First-principles data

Pb5Zr3Ti2O15 (space group Cm); DFT-HSE06; theoretical least direct gap 3.86 eV
stannite Ag₂CdGeSe₄ (space group No. 121); DFT-HSE06; theoretical least direct gap 0.85 eV
La2TiO5 (space group Pnma); DFT-HSE06; theoretical least direct gap 5.33 eV; density 5.47 g/cm³; energy above competing phases -38 meV/atom; vs experimental value: density = 5500 kg/m³
CdGeN₂ (space group No. 33); DFT-HSE06; theoretical least direct gap 2.28 eV; theoretical band gap with spin-orbit coupling 2.28 eV
CuAu-ordered AgInSe₂ (space group No. 115); DFT-HSE06; theoretical least direct gap 0.71 eV; theoretical band gap with spin-orbit coupling 0.62 eV; vs experimental value: AgInSe2 (I-42d): band gap = 1.18 eV
AgAsCaO₄ (space group No. 63); DFT-HSE06; theoretical least direct gap 4.10 eV
InMg₂N₄Sb (space group No. 31); DFT-HSE06; theoretical least direct gap 2.28 eV; theoretical band gap with spin-orbit coupling 2.28 eV
Bi2Ga4O9 (space group Pbam); DFT-HSE06; theoretical least direct gap 4.39 eV; theoretical band gap with spin-orbit coupling 4.17 eV; density 7.10 g/cm³; energy above competing phases -22 meV/atom; vs experimental value: band gap = 2.75 eV (powder)
perovskite GdO₃Sc; DFT-HSE06; theoretical least direct gap 6.22 eV; density 6.65 g/cm³; energy above competing phases 8 meV/atom; vs experimental value: density = 6.638 g/cm³ (perovskite, from unit-cell volume)
As₆Ca₅Sn₂ (space group No. 55); DFT-HSE06; theoretical least direct gap 0.89 eV; theoretical band gap with spin-orbit coupling 0.79 eV
behierite (BO₄Ta); DFT-HSE06; theoretical least direct gap 5.29 eV; theoretical band gap with spin-orbit coupling 5.25 eV
Bi4Te3Se3 (space group R3m); DFT-HSE06; theoretical least direct gap 0.63 eV